Calculated properties

When HgSnS in Pmn21 is calculated with r2SCAN (remark: without LO-TO splitting), the top optical phonon is 271 cm⁻¹.
We ran r2SCAN on Ba₃S₂Te in P-3m1 (fixed Pb₃S₂Te cell) (remark: without LO-TO splitting) and found that its top optical phonon is 273 cm⁻¹.
We ran HSE06+D3 on Mg₂Al₂S₂Se₃ in P-3m1 (under uniaxial strain of -4.5% in the [1-100] direction) and found that its mean transverse strain is 1.138 %.
When Ti₃S₅Se in Cm is calculated with rVV10, the density of states within about 0.2 eV of the Fermi level is 0.179 states/eV per atom, the shear modulus (Hill average) is 25.67 GPa, the Young's modulus (Hill average) is 63.64 GPa and the Poisson's ratio (Hill average) is 0.240.
When Mn in R-3m (under 5 GPa) is calculated with CHGNet 0.3.0 (machine-learned potential), the volume is 10 Å³ per atom. Experiment gives Mn (I-43m) at ambient pressure a volume of 12.20 Å³/atom (diffraction).
When SrSn2N2 in R-3m is calculated with vdW-DF2 (remark: without LO-TO splitting), the top optical phonon is 469 cm⁻¹.
We ran r2SCAN on HfZrSn2As2 in P4mm and found that its calculated band gap is 0.0 eV.
We ran PBEsol on C15 YbCo₂ (under biaxial strain of +3% in the (001) plane, other dimensions fixed) (remark: without LO-TO splitting) and found that its top optical phonon is 233 cm⁻¹.
When Pb₃S₂Se in C2/c (under biaxial strain of -2.4% in the (001) plane, other dimensions fixed) is calculated with HISS+SOC, the energy relative to the unstrained cell is 12.23 meV/atom and the mean in-plane stress, positive in tension is -2.333 GPa.
We ran r2SCAN on antiperovskite Co₄N (biaxially strained by +3% in the (111) plane) and found that its lowest optical phonon at the zone centre (negative if imaginary) is 102.2 cm⁻¹.
We ran PBEsol on Ba₃Ti₂O₇ in I4/mmm and found that its lowest optical phonon at the zone centre (negative if imaginary) is -118.6 cm⁻¹, its mean electronic relative permittivity is 5.687 and its long-wavelength refractive index (mean over directions) is 2.385.
When SrLaAg₂Sb₂ in P-3m1 (fixed SrLaPd₂Sb₂ cell) is calculated with r2SCAN, the lowest optical phonon at the zone centre (negative if imaginary) is 54.25 cm⁻¹.